| crystal | symmetry | case | method | remark | result | experiment |
|---|---|---|---|---|---|---|
| orthorhombic KLiCu2Br4 | I222 | (001) face, 4.2 Å thin film | HSE | - | theoretical minimum direct band gap 4.161 eV | - |
| trigonal aluminum selenide | P3m1 | 2D sheet, number of layers: 1 | rVV10 | - | theoretical minimum direct band gap 1.724 eV | bulk Al2Se3 (wurtzite, P63mc): band gap = 3.1 eV (298 K) |
| tetragonal LiRaAgAs2 | I-4m2 | (100) face, 9.2 Å thin film | HISS | doubtful | theoretical minimum direct band gap 0.374 eV | - |
| orthorhombic potassium aurate | Cmcm | (100) face, 4.3 Å thin film | HSE | - | theoretical minimum direct band gap 3.726 eV | - |
| monoclinic LaBiO4 | C2/c | (001) face, 6.2 Å thin film | LDA | - | theoretical minimum direct band gap 1.048 eV | - |
| Mg2Pb3S3Se2 | R3m | (11-20) surface, 8.1 Å film | HISS+SOC | doubtful: the cells may differ in a second way, such as a distortion that only some of them made, so their differences needn't come from the stated change | theoretical minimum direct band gap 2.490 eV | - |
| triclinic Te2O3F2 | P-1 | - | HISS+SOC | - | theoretical minimum direct band gap 5.456 eV | - |
| SbGaS2Te | Cc | (010) surface, 18.6 Å film | HSE | - | theoretical minimum direct band gap 1.669 eV | - |
| stannite Ag2CdGeSe4 | - | (100) face, 11.7 Å thin film | HISS+SOC | - | theoretical minimum direct band gap 1.950 eV | - |
| hexagonal MgZrSe2 | P63/mmc | (11-20) face, 9.3 Å thin film | HISS | - | theoretical minimum direct band gap 0.475 eV | - |
| orthorhombic ordered HgSe0.5Te0.5 | Pmn21 | (100) face, 6.7 Å thin film | HSE12 | - | theoretical minimum direct band gap 1.620 eV | - |
| monoclinic K2HgSeTe | P21/m | (010) face, 9.1 Å thin film | HISS+SOC | - | theoretical minimum direct band gap 2.852 eV | - |
| rhombohedral HgPbO3 | R-3 | (11-20) face, 8.7 Å thin film | r²SCAN | - | theoretical minimum direct band gap 0.482 eV | - |
| tetragonal ordered Mg0.5Zn0.5Te | I-42d | (110) face, 20.0 Å thin film | PBEsol+D3(BJ) | - | theoretical minimum direct band gap 1.862 eV | - |
| orthorhombic CsAlSe2 | Ama2 | (110) face, 11.0 Å thin film | GGA-PBEsol | - | theoretical minimum direct band gap 2.323 eV | - |
| rock-salt KBr | Fm-3m | (001) surface, 9.8 Å film | WC | - | theoretical minimum direct band gap 4.456 eV | bulk KBr (Fm-3m): band gap = 7.4 eV |
| Ga2PAs | P21/m | (010) surface, 17.6 Å film | HSE12 | - | theoretical minimum direct band gap 1.602 eV | GaP0.5As0.5 (alloy, F-43m): smallest direct gap = 2.04 eV (polycrystal, 1e+17 carriers per cm³, 300 K, electroreflectance) |
| monoclinic TlHfS2F | P21/m | (010) face, 5.5 Å thin film | HSE | - | theoretical minimum direct band gap 1.982 eV | - |
| tetragonal BaMgBiF | P4/nmm | (100) face, 13.9 Å thin film | HISS+SOC | - | theoretical minimum direct band gap 1.227 eV | bulk BaMgBiF (LaOAgS-type (1111) tetragonal, P4/nmm): band gap = 0.9 eV (powder, diffuse reflectance) |
| monoclinic CsKO | C2/m | - | HISS+SOC | - | theoretical minimum direct band gap 2.214 eV | - |
| hexagonal NaBC | P63/mmc | - | HISS | - | theoretical minimum direct band gap 2.350 eV | - |
| tetragonal lithium oxide | P42/mnm | (100) face, 10.7 Å thin film | HISS | - | theoretical minimum direct band gap 3.886 eV | - |
| rhombohedral germanium phosphide | R3m | 2D sheet, number of layers: 1 | HSE06+D3(BJ) | - | theoretical minimum direct band gap 2.953 eV | bulk GeP (C2/m): band gap = 0.9 eV |
| monoclinic Ca2HgBr6 | C2/m | 2D sheet, number of layers: 1 | HSE12s+SOC | - | theoretical minimum direct band gap 3.563 eV; directionally averaged hole effective mass (harmonic mean) 1.086 m0 | - |
| monoclinic Ga4SiO8 | C2/m | - | HSE | - | theoretical minimum direct band gap 4.613 eV | - |
| orthorhombic AgInTiS3 | Cmcm | (010) face, 22.7 Å thin film | HISS | - | theoretical minimum direct band gap 0.502 eV | - |
| Ag2HgGeSe2Te2 | Fmm2 | (110) surface, 12.3 Å film | GAM | doubtful: the cells may differ in a second way, such as a distortion that only some of them made, so their differences needn't come from the stated change | theoretical minimum direct band gap 0.791 eV | - |
| CaPtH4 | - | (001) film, about 10 Å thick (on the ordered crystal's own axes), with F for the outermost H | HSE12 | - | theoretical minimum direct band gap 2.868 eV | - |
| tetragonal LiSrBi | P4/nmm | (100) face, 4.8 Å thin film | PBEsol+D3 | - | theoretical minimum direct band gap 0.452 eV | - |
| Cd2Zn3S5 | C2 | (100) surface, 17.6 Å film | HSE | - | theoretical minimum direct band gap 2.136 eV | - |
| LiCN | Pnma | (010) surface, 9.1 Å film | HSE | - | theoretical minimum direct band gap 7.526 eV | - |
| monoclinic zirconium disulfide | P21/m | (100) face, 9.6 Å thin film | EV93 | - | theoretical minimum direct band gap 1.422 eV | - |